DFT results

crystal, space group, system, functional, remark, result, experiment
TlPbI3, "Pm-3m, #221", -, PBE, -, CBM effective mass 0.17 m_0, -
ordered W0.25Mo0.75S2, "Pmm2, #25", -, PBE+D3(BJ), -, hole effective mass (harmonic mean over directions) 0.714 m_0; G_Hill 46.70 GPa; polycrystalline Young's modulus (Hill) 112.5 GPa; ν_VRH 0.204, -
HfV4N5, "Immm, #71", on the lattice of HfTi4N5, r2SCAN, -, calculated energy gap 0.0 eV, -
ordered Ge0.25Si0.75O2, "C2/m, #12", -, SevenNet-l3i5+D3(BJ) (machine-learned potential), -, formation energy from the elements -2.5 eV atom⁻¹, -
GaAlN2, P3m1, +3% biaxial strain in the (0001) plane, GW (G₀W₀@PBE), -, calculated energy gap 3.7 eV, -
SrMnO3, "P63/mmc, #194", -, HSE06, -, highest spin moment of any atom 2.960 Bohr magnetons, "SrMnO3 (Pm-3m): ordered moment 2.6 μB (for Mn, 77 K, neutron diffraction)"
Au, "Fm-3m, #225", -, PBE+SOC, -, electronic density of states near the Fermi level (within about 0.2 eV) 0.298 states/eV per atom; average Fermi velocity 12.93 10⁵ m/s, -
SnGeSSe, -, 2D form, PBEsol, doubtful, E_vac − E_CBM 3.9 eV, -
CoCuAl2, "P4mm, #99", -, PBEsol, -, formation energy from the elements -0.2 eV atom⁻¹, -
rock-salt ZrN, -, +1% uniaxial strain along [110], PBE, -, calculated energy gap 0.0 eV, "unstrained ZrN (Fm-3m): band gap 0 eV (a metal, no gap)"
Mg6SeTe5, Cmmm, +2.4% biaxial strain in the (001) plane, LDA, -, total energy per atom referenced to zero strain 9.499 meV atom⁻¹; direction-averaged in-plane stress σip (positive for tension) 2.377 GPa, -
ZnO, P63mc, -, r2SCAN, -, calculated energy gap 1.2 eV, ZnO (phase not stated): band gap 3.25 eV (host of activated phosphor)
PdNi3Si4, "Pm, #6", +2% biaxial strain in the (100) plane, PBE, -, longest Si bond length in the first coordination shell 2.782 Å; strain along the (100) plane normal -1.861 %, -
MgGePAs, R3m, -, PBEsol, -, formation energy from the elements -0.1 eV atom⁻¹, -
PbSnTe2, "P4/mmm, #123", +2.4% uniaxial strain along [001], WC, -, V/N 33 Å³/atom, -
Mn2SSe, P3m1, -, PBEsol, -, magnetic moment 2.5 μ_B/atom, -